According to MACE-MPA-0 (machine-learned potential), gallium arsenide (GaAs) (No. 186) (in the InAs lattice) (remark: without LO-TO splitting) has a highest Γ-point phonon frequency of 186 1/cm. Experimentally, unstrained GaAs (F-43m) has a highest zone-centre phonon of 268.2 cm⁻¹ (far-infrared ellipsometry).
According to PBE, PbSnCl₄ (No. 166) ((112̄0) biaxial strain, ε∥ = -3.6%, ε⊥ = 0) has an E_strained − E_unstrained of 21.46 meV per atom and an average in-plane stress (tensile positive) of -3.599 GPa.
At the r²SCAN+rVV10 level, W₂MoTe₆ (No. 156) shows a V/N of 25.9 Å³ per atom.
At the PBEsol level, ZrTiS₄ (No. 119) shows a V/N of 21.1 Å³ per atom.
At the PBE level, SrSbFeMnO₆ (No. 146) shows a V/N of 12.1 Å³ per atom.
According to LDA, Sc₃In₂N₅ (No. 71) (at a pressure of 10 GPa) has a first-shell N bond distance (max.) of 2.268 Å and a volumetric change of -4.214 %.
According to PBE+D3(BJ), InGaAl₂O₆ (No. 6) has a theoretical lowest direct bandgap of 2.009 eV.
At the PET-OMat-S (machine-learned potential) level, AlGaNP (No. 6) ([001]–[100] shear strain: +0.75%) (remark: without LO-TO splitting) shows a highest Γ-point phonon frequency of 669 1/cm.
At the SCAN level, Ti2PtNiSi2 (Pmn21) (+1.5% biaxial strain in the (010) plane) shows a near-Fermi-level density of states (DOS, window half-width ≈ 0.4 eV) of 0.431 states/eV per atom, an E_strained − E_unstrained of 6.659 meV per atom and an average in-plane stress (tensile positive) of 5.510 GPa.
According to MS2, B27 titanium monosilicide (remark: doubtful: it includes the strain energy of another functional's geometry) has a formation energy per atom of -0.68 eV/atom. In experiments on it, the formation enthalpy is -39.2 kcal/mol (orthorhombic).
At the PBE level, InGaN2 (P3m1) (+3% biaxial strain in the (11-20) plane) shows a theoretical band gap of 0.00 eV. In the lab, In0.5Ga0.5N (alloy, wurtzite, P63mc) shows a band gap of 1.75 eV (film, 295 K, optical absorption).
At the r²SCAN+SOC level, rock salt scandium arsenide shows a V/N of 20.5 Å³ per atom. In experiments on ScAs (Fm-3m), the volume is 20.39 Å³/atom (diffraction).
At the PBEsol level, Na2SrCdSb2 (Pmc21) shows a theoretical lowest direct bandgap of 0.204 eV.
According to PBE, LaLuAl₂O₆ (No. 121) has a harmonic average of the effective mass of holes over crystal directions of 1.104 m_0.
At the PBEsol level, TaNb₂N₃ (No. 71) shows a near-Fermi-level density of states (DOS, window half-width ≈ 0.2 eV) of 0.460 states/eV per atom.
At the MACE-MPA-0+D3(BJ) (machine-learned potential) level, an ultrathin sheet of Sn₂CO₂ (+6% in-plane biaxial strain) shows an E_strained − E_unstrained of 43.88 meV per atom and an avg. in-plane σ2D (tension > 0) of 4.390 N/m.
At the HSE06 level, SiC (P-6m2) (+2% uniaxial strain along [1-100]) shows a theoretical lowest direct bandgap of 2.642 eV. In the lab, unstrained SiC (3C, F-43m) shows a smallest direct gap of 6.0 eV (298 K).
According to PBE, Nb₄AlN₅ (No. 12) ((100)-plane biaxial strain: -3%) has a near-Fermi-level density of states (DOS, window half-width ≈ 0.2 eV) of 0.328 states/eV per atom and an average in-plane stress (tensile positive) of -13.45 GPa.
According to SevenNet-l3i5 (machine-learned potential), stannite-type copper cadmium tin sulfide has a formation energy per atom of -0.42 eV/atom.
At the PBEsol level, AuCu3-type Pd₃Mg shows a V/N of 14.9 Å³ per atom.
At the PBE+D3(BJ) level, InVS₂Se₂ (No. 156) shows a V/N of 20.5 Å³ per atom.
At the PBE0@PBE level, an ultrathin sheet of SnSb₂Te₄ (+6% in-plane uniaxial strain perpendicular to the shortest lattice vector, other dimensions fixed) shows an EA of 4.42 eV.
According to LAK, WHfO₄ (No. 14) (remark: doubtful: it includes the strain energy of another functional's geometry) has a formation energy per atom of -2.79 eV/atom.
According to HSEsol, Y6ScGaN8 (C2/m) has a theoretical band gap of 1.22 eV.